Simulation summary

compound; space group; system; expt.; functional; remark; result
rhombohedral Cs4MgBi2; R-3m; -; -; DFT (r2SCAN); -; "mass per unit volume 3.88 g/cc; formation energy with respect to competing phases 38 meV/atom; cohesive energy per atom 1.80 eV atom⁻¹"
orthorhombic HoNiC2; Amm2; -; -; DFT (r2SCAN); -; "G 108 GPa; Young modulus 269 GPa"
InN; -; temperature: 300; thermal conductivity 1.2 W/(cm K), or 120 W/(m K); Boltzmann equation in PET-MAD, on a structure that the potential relaxed and DFT didn't; without scattering by electrons; "average lattice thermal conductivity at 300 K from the Boltzmann transport equation with a machine-learned potential 110.18 W/mK; MLIP-BTE lattice thermal conductivity κL in the best-conducting direction at 300 K 123.67 W/mK; κL along the lowest-κ direction at 300 K (MLIP, BTE) 103.44 W/mK; κL anisotropy (max/min) at 300 K from the phonon BTE with an ML potential 1.20; directionally averaged lattice thermal conductivity κL of the isotopically pure crystal at 300 K from the phonon BTE with an ML potential 111.33 W/mK; lattice contribution to the a-axis thermal conductivity at 300 K (MLFF + BTE) 103.44 W/mK"
rhombohedral ScMoC2; R-3m; -; -; DFT (PBEsol); -; B0 263 GPa
CoNi2Ga7; I4/mmm; (110) surface, no spin; -; DFT (r2SCAN); -; E_surf 1.20 J/m2
GaN; R3m; -; GaN (P63mc): volume 11.52 Å³/atom (diffraction); DFT (r2SCAN); -; cell volume per atom 11.4 Å³ per atom
LaPd4Au; F-43m; -; -; DFT (r2SCAN); -; E_f -0.62 eV atom⁻¹
pyrite-type PtAs2; -; -; -; DFT (r2SCAN); -; magnetic moment 0.00 μ_B/atom
orthorhombic K2AgAu2; Immm; -; -; DFT (PBEsol); -; B0 37 GPa
NbO2; P21/c; (010) surface; -; DFT (r2SCAN); -; E_surf 1.18 J/m2
Li5MgZnAs3; Cm; -; -; DFT (r2SCAN); -; magnetic moment 0.00 μ_B/atom
monoclinic ordered HfTa2Sb0.75As0.25; Cm; -; -; DFT (r2SCAN); -; cell volume per atom 19.4 Å³ per atom
orthorhombic VO2; Pbcn; (1 1 0) facet; VO2 (P21/c): work function 4.81 eV; DFT (r2SCAN); -; workfunction 5.62 eV
AgAlTeSe; I212121; -; -; r2SCAN+rVV10; -; E_f -0.54 eV atom⁻¹
Mg2Si5As8; P-4; -; -; DFT (r2SCAN); -; cell volume per atom 22.9 Å³ per atom
hexagonal InGaSe3; P61; -; -; r2SCAN+rVV10; -; magnetic moment 0.00 μ_B/atom
tetragonal Sc3HfN4; I4/mmm; -; -; G0W0@r2SCAN; a lower bound; "G0W0 hole lifetime at 2 eV 32.9 fs; G0W0 hole inelastic mean free path at 2 eV 14.5 nm"
Sc3As2S; P63/mmc; -; -; DFT (r2SCAN); -; cell volume per atom 19.8 Å³ per atom
orthorhombic Be2Ga2O5; Ima2; (4 1 1) facet; -; DFT (r2SCAN); -; E_surf 1.17 J/m2
orthorhombic SbBrF2; Pca21; -; -; HSE06, on the structure from r2SCAN+D4, of the electrons alone, at long wavelengths; -; "HSE06 refractive index 1.798; HSE06 birefringence 0.342"
LiGaSi5As6; P31m; -; -; DFT (r2SCAN); -; B0 34 GPa
orthorhombic CsIn2SbAs; Pmmn; -; -; r2SCAN+rVV10; -; B0 24 GPa
YOF; P21/m; -; YOF (phase not stated): density 5.18 g/cm³; DFT (r2SCAN); -; "mass per unit volume 4.87 g/cc; formation energy with respect to competing phases 26 meV/atom; cohesive energy per atom 6.80 eV atom⁻¹"
tetragonal LaTcO5; P4/nmm; -; -; an independent-particle absorption spectrum (r2SCAN, shifted to HSE06's gap); -; "calculated absorption onset relative to the band gap 0.12 eV; optical birefringence at 589 nm 0.168; 589 nm refractive index 2.20"
monoclinic La2NiHfO6; P21/c; -; -; r2SCAN+U; -; "G 73 GPa; Young modulus 190 GPa"
orthorhombic CaHgO2; Cmcm; -; -; r2SCAN0, of the electrons alone, at long wavelengths; -; "index of refraction (n) 1.730; linear birefringence 0.124"
orthorhombic Mg6NbO8; Pmma; -; -; DFT (r2SCAN); -; calculated direct gap Eg^dir 0.95 eV
trigonal Mg5Zn2Se7; P3m1; -; -; hybrid DFT (HSE06); -; calculated Eg 0.85 eV
MgAl2O4 spinel; Fd-3m; -; -; DD-r2SCANH; -; calculated Eg 9.29 eV
monoclinic LiMgScWN4; Pc; -; -; r2SCAN, of the electrons alone, at long wavelengths; -; "linear birefringence 0.163; index of refraction (n) 2.411"
tetragonal Ta2Mo3N2; I4/mmm; -; -; DFT (r2SCAN); -; E_f -0.72 eV atom⁻¹
rhombohedral GeCl3; R-3c; -; -; r2SCAN+rVV10; -; calculated Eg 0.00 eV